La5Zn2Sn (I4/mcm)
functional: PET-OMat-S (machine-learned potential)
volume: 31 Å³ per atom
lab value: volume 31.06 Å³/atom (293 K, diffraction)

CClN (R3m)
functional: SevenNet-0+D3(BJ) (machine-learned potential)
elastic constant C11: 11.51 GPa
elastic constant C12: 6.38 GPa
elastic constant C13: -0.37 GPa
elastic constant C33: 78.08 GPa
elastic constant C44: 1.07 GPa

SiGe3N4O2 (P1), +4.5% biaxial strain in the (001) plane, other dimensions held
functional: HLE17
theoretical smallest direct gap: 2.652 eV

Bi4Cu3Mg3 (P-43m)
functional: PET-OMat-S (machine-learned potential)
bulk modulus: 43 GPa

Zr3PO (R-3)
functional: DFT (r2SCAN)
volume: 17 Å³ per atom

CuIrC4 (Cmmm)
functional: r2SCAN+rVV10
density of states within about 0.2 eV of the Fermi level: 0.454 states/eV per atom

Sn2CuNi8Pd (P3m1)
functional: r2SCAN+rVV10
volume: 12 Å³ per atom

iron(III) sulfide (R-3c)
functional: PBEsol+DMFT
largest lasting moment of a d shell in the paramagnet: 0.318 μB
largest instantaneous moment of a d shell: 1.665 μB
mass enhancement of the quasiparticles: 1.438

Sc5BiSe4 (Immm)
functional: SCAN+rVV10
remark: doubtful: it includes the strain energy of another functional's geometry
formation energy: -1.6 eV per atom

C4H12CuN2O6 (C2/c)
functional: HSE06+D3(BJ)
theoretical band gap: 4.1 eV

ordered KO4I0.5Br0.5 (I-4m2)
functional: DFT (r2SCAN)
hole mass (harmonic mean over directions): 3.347 m_e

CdS (P42/mnm)
functional: hybrid DFT (HSE06)
theoretical band gap: 2.3 eV
lab value: CdS (P63mc): band gap 2.4 eV (295 K)